compound, space group, expt., method, result
PbSc₂S₄, #62, -, Boltzmann equation in r2SCAN, "off-diagonal share of the lattice thermal conductivity at 300 K from r2SCAN Boltzmann transport 40.10 %; κph anisotropy ratio (max/min, 300 K, r2SCAN-BTE) 2.50; 300 K lattice thermal conductivity (LTC) in the lowest-κ direction from r2SCAN Boltzmann transport calculations 0.63 W/m·K; average phonon linewidth-to-frequency ratio at 300 K from the Boltzmann transport equation with r2SCAN 7.13 %; average lattice thermal conductivity at 300 K (r2SCAN) 1 W/m·K"
Bi₃AlS₆, #36, -, Boltzmann equation in r2SCAN+rVV10, "off-diagonal share of the lattice thermal conductivity at 300 K from r2SCAN Boltzmann transport 47.90 %; κph anisotropy ratio (max/min, 300 K, r2SCAN-BTE) 1.47; 300 K lattice thermal conductivity (LTC) in the lowest-κ direction from r2SCAN Boltzmann transport calculations 0.51 W/m·K; average phonon linewidth-to-frequency ratio at 300 K from the Boltzmann transport equation with r2SCAN 6.53 %; BTE-calculated mean phonon thermal conductivity κph at 300 K using the r²SCAN functional 0.63 W/m·K"
ordoñezite (zinc antimonate), -, -, Boltzmann equation in r2SCAN, "off-diagonal share of the lattice thermal conductivity at 300 K from r2SCAN Boltzmann transport 1.88 %; κph anisotropy ratio (max/min, 300 K, r2SCAN-BTE) 1.05; 300 K lattice thermal conductivity (LTC) in the lowest-κ direction from r2SCAN Boltzmann transport calculations 18.92 W/m·K; average phonon linewidth-to-frequency ratio at 300 K from the Boltzmann transport equation with r2SCAN 1.06 %; BTE-calculated mean phonon thermal conductivity κph at 300 K using the r²SCAN functional 19.26 W/m·K; direction-averaged κL (r2SCAN, 300 K, 20 nm grains) 5.94 W/m·K"
ZrSnO₄, #65, -, Boltzmann equation in r2SCAN, "off-diagonal share of the lattice thermal conductivity at 300 K from r2SCAN Boltzmann transport 1.23 %; κph anisotropy ratio (max/min, 300 K, r2SCAN-BTE) 1.62; 300 K lattice thermal conductivity (LTC) in the lowest-κ direction from r2SCAN Boltzmann transport calculations 24.23 W/m·K; average frequency-normalised phonon broadening at 300 K at the r2SCAN level 1.3 %; BTE-calculated mean phonon thermal conductivity κph at 300 K using the r²SCAN functional 29.77 W/m·K"
ZnGa2SiAs4, I-42m, -, Boltzmann equation in r2SCAN, "off-diagonal share of the lattice thermal conductivity at 300 K from r2SCAN Boltzmann transport 0.46 %; κph anisotropy ratio (max/min, 300 K, r2SCAN-BTE) 1.03; 300 K lattice thermal conductivity (LTC) in the lowest-κ direction from r2SCAN Boltzmann transport calculations 24.38 W/m·K; average phonon linewidth-to-frequency ratio at 300 K from the Boltzmann transport equation with r2SCAN 0.45 %; BTE-calculated mean phonon thermal conductivity κph at 300 K using the r²SCAN functional 24.81 W/m·K; direction-averaged κL (r2SCAN, 300 K, 20 nm grains) 4.18 W/m·K"
Li₂MgO₂, #164, -, Boltzmann equation in r2SCAN, "off-diagonal share of the lattice thermal conductivity at 300 K from r2SCAN Boltzmann transport 2.32 %; κph anisotropy ratio (max/min, 300 K, r2SCAN-BTE) 1.55; 300 K lattice thermal conductivity (LTC) in the lowest-κ direction from r2SCAN Boltzmann transport calculations 12.67 W/m·K; average phonon linewidth-to-frequency ratio at 300 K from the Boltzmann transport equation with r2SCAN 1.38 %; average lattice thermal conductivity at 300 K (r2SCAN) 17.31 W/m·K"
Ga₂SnTe, #122, -, Boltzmann equation in r2SCAN+rVV10, "off-diagonal share of the lattice thermal conductivity at 300 K from r2SCAN Boltzmann transport 2.00 %; κph anisotropy ratio (max/min, 300 K, r2SCAN-BTE) 1.15; 300 K lattice thermal conductivity (LTC) in the lowest-κ direction from r2SCAN Boltzmann transport calculations 8.45 W/m·K; average phonon linewidth-to-frequency ratio at 300 K from the Boltzmann transport equation with r2SCAN 1.20 %; direction-averaged lattice thermal conductivity κL at 300 K from dispersion-corrected r2SCAN 9.3 W/m·K"
antiperovskite Ca₃SnO, #221, "Ca3SnO (Pm-3m): thermal conductivity = 1.7 W/(m K) (polycrystal, doped, 290 K, four-contact measurement)", Boltzmann equation in r2SCAN, "off-diagonal share of the lattice thermal conductivity at 300 K from r2SCAN Boltzmann transport 3.68 %; κph anisotropy ratio (max/min, 300 K, r2SCAN-BTE) 1.00; 300 K lattice thermal conductivity (LTC) in the lowest-κ direction from r2SCAN Boltzmann transport calculations 6.84 W/m·K; average phonon linewidth-to-frequency ratio at 300 K from the Boltzmann transport equation with r2SCAN 1.54 %; average lattice thermal conductivity at 300 K (r2SCAN) 6.84 W/m·K"
ferroelectric LiNbO3, R3c, thermal conductivity = 5.234 W/(m K) (295 K), Boltzmann equation in r2SCAN, "off-diagonal share of the lattice thermal conductivity at 300 K from r2SCAN Boltzmann transport 10.00 %; κph anisotropy ratio (max/min, 300 K, r2SCAN-BTE) 1.36; κ_lat along the lowest-conductivity axis (T = 300 K, r²SCAN) 4.08 W/m·K; average phonon linewidth-to-frequency ratio at 300 K from the Boltzmann transport equation with r2SCAN 3.00 %; BTE-calculated mean phonon thermal conductivity κph at 300 K using the r²SCAN functional 4.56 W/m·K"
beta-Sr2SiO4, P21/c, -, Boltzmann equation in r2SCAN, "off-diagonal share of the lattice thermal conductivity at 300 K from r2SCAN Boltzmann transport 23.87 %; κph anisotropy ratio (max/min, 300 K, r2SCAN-BTE) 1.54; 300 K lattice thermal conductivity (LTC) in the lowest-κ direction from r2SCAN Boltzmann transport calculations 1.48 W/m·K; average phonon linewidth-to-frequency ratio at 300 K from the Boltzmann transport equation with r2SCAN 3.25 %; average lattice thermal conductivity at 300 K (r2SCAN) 1.81 W/m·K"
HgIn₂GeAs₄, #121, -, Boltzmann equation in r2SCAN+rVV10, off-diagonal share of the lattice thermal conductivity at 300 K from r2SCAN Boltzmann transport 1.95 %; average phonon linewidth-to-frequency ratio at 300 K from the Boltzmann transport equation with r2SCAN 1.43 %
chalcopyrite zinc germanium phosphide, -, "thermal conductivity = 0.35 W/(cm K), or 35 W/(m K) (chalcopyrite, single crystal)", Boltzmann equation in r2SCAN, "off-diagonal share of the lattice thermal conductivity at 300 K from r2SCAN Boltzmann transport 0.50 %; κL,max/κL,min (r2SCAN, 300 K) 1; κ_lat along the lowest-conductivity axis (T = 300 K, r²SCAN) 41.52 W/m·K; average frequency-normalised phonon broadening at 300 K at the r2SCAN level 0.7 %; BTE-calculated mean phonon thermal conductivity κph at 300 K using the r²SCAN functional 41.57 W/m·K"